Fe2WO6 (P4_2/mnm, tetragonal) by r²SCAN+U (remark: without LO-TO splitting) => maximum zone-center phonon frequency (no LO-TO splitting) 851 1/cm
AgCuHgGeSe4 (I-4, tetragonal), temperature: 300 by hybrid DFT (HSE06) => c-axis lattice thermal conductivity at 300 K from the Boltzmann transport equation with HSE06 0.81 W m⁻¹ K⁻¹
CuAlSeS (I2_12_12_1, orthorhombic) by HSE06, on the structure from r²SCAN+rVV10, of the electrons alone, at long wavelengths => HSE06-calculated refractive-index anisotropy Δn 0.005, n (HSE06) 2.436
Li2BaPb3 (P6/mmm, hexagonal) by DFT (r2SCAN) => shear modulus G 16 GPa, modulus of elasticity 40 GPa
orthorhombic samarium aluminate by DFT (r2SCAN) => bulk elastic modulus 200 GPa; vs expt.: bulk modulus = 198 GPa (orthorhombic perovskite, Brillouin scattering)
cubic double perovskite Rb2NaBiF6 by DFT (r2SCAN) => cell volume per atom 18.1 Å³/atom; vs expt.: volume = 18.24 Å³/atom (diffraction)
Co7Al3 (C2/m, monoclinic) by DFT (r2SCAN) => shear modulus G 108 GPa, modulus of elasticity 271 GPa
SiPN3 (P2_1, monoclinic) by DFT (r2SCAN) => calculated density 3.00 g/cm3, formation energy ΔEcp relative to the most competing phases 10 meV atom⁻¹, E_coh per atom 5.30 eV/atom
CaPtAl6 (P4/mmm, tetragonal) by Eliashberg theory (on r²SCAN's linear response, with PBEsol's spin-orbit correction) => Sommerfeld constant from r2SCAN with any spin-orbit coupling correction included 7.96 mJ/(mol K²), anisotropic Eliashberg Tc (r2SCAN, with any spin-orbit correction) 0.0 K, λep 0.34, superconducting critical temperature Tc from the isotropic Eliashberg equations 0.0 K, r2SCAN λ⟨ω²⟩ with spin-orbit correction where applied 258 meV², ω_log (r2SCAN, with any SOC correction) 20.0 meV
CuGaSeS (I2_12_12_1, orthorhombic) by DFT (r2SCAN) => bulk elastic modulus 77 GPa
TiV2C3 (P-3m1) by DFT (r2SCAN) => formation energy -0.69 eV/atom
Ba2S3 (C2/c, monoclinic) by DFT (r2SCAN) => formation energy -1.90 eV/atom
SrBiS2F (P4/nmm, tetragonal) by hybrid DFT (HSE06) => calculated band gap 1.22 eV; vs expt.: band gap = 1.07 eV (tetragonal layered, powder, optical absorption)
Pb2OSe (C2/c, monoclinic), temperature: 300, grain: 20 by Boltzmann equation in r²SCAN => average frequency-normalised phonon linewidth at 300 K (Boltzmann transport, r2SCAN) 10.88 %
ZrTaSi (I4/mmm, tetragonal) by DFT (r2SCAN) => bulk elastic modulus 162 GPa
Al5As3Se3 (Pmm2) by full matrix elements in PBEsol, on HSE06's bands => electron mobility μe (full matrix elements) 190 cm2/V·s, mobility of holes computed using the full matrix elements 9 cm2/V·s